Pb2HgS2I2 (#12)
functional: LDA
orientationally averaged effective hole mass (harmonic average): 0.947 m_0
Voigt–Reuss–Hill shear modulus: 12.33 GPa
VRH-averaged elastic modulus E: 32.87 GPa
ν (Hill average): 0.333
polycrystalline longitudinal sound velocity: 2.592 km s⁻¹

3R-WS2 (#160), +3% shear strain between [1-100] and [11-20]
functional: GFN1-xTB (tight binding)
orientationally averaged effective hole mass (harmonic average): 0.603 m_0
strain-induced change in total energy: 3.998 meV per atom
shear stress component: 2.518 GPa
expt.: WS2 (single-layer 2H, P63/mmc): hole mass = 0.45 m_e (monolayer, doped, 85 K, ARPES)

scheelite-type SrMoO4 (#88)
functional: rVV10
orientationally averaged effective hole mass (harmonic average): 2.530 m_0

cubic Cs2AgBiBr6, +2.4% biaxial strain in the (001) plane, other dimensions held
functional: LDA
orientationally averaged effective hole mass (harmonic average): 0.322 m_0
strain-induced change in total energy: 9.152 meV per atom
mean in-plane stress (negative in compression): 1.671 GPa

TeSO4 (#15)
functional: r2SCAN+D3(BJ)
orientationally averaged effective hole mass (harmonic average): 2.401 m_0

Cd6S2Se3Te (#6), -0.8% uniaxial strain along [001]
functional: PBEsol
orientationally averaged effective hole mass (harmonic average): 0.171 m_0
strain-induced change in total energy: 0.406 meV per atom
uniaxial normal stress (compression negative): -0.469 GPa

C51H33Cl3O4S4 (#1)
functional: LDA
orientationally averaged effective hole mass (harmonic average): 4.327 m_0

CsLi2Br3 (#115)
functional: r2SCAN
remark: doubtful
orientationally averaged effective hole mass (harmonic average): 1.798 m_0

GeAsSe (#52), +2.25% biaxial strain in the (001) plane
functional: rev-vdW-DF2
orientationally averaged effective hole mass (harmonic average): 0.743 m_0
strain-induced change in total energy: 6.003 meV per atom
mean in-plane stress (negative in compression): 1.664 GPa

C24H12Cl6 (P-1)
functional: vdW-DF-C09
remark: doubtful
orientationally averaged effective hole mass (harmonic average): 3.783 m_0

ordered Al2CS0.5Se0.5 (#82)
functional: optB88-vdW
orientationally averaged effective hole mass (harmonic average): 0.447 m_0

Ba2Bi2O5 (#14), +0.75% uniaxial strain along [010]
functional: LDA
orientationally averaged effective hole mass (harmonic average): 1.466 m_0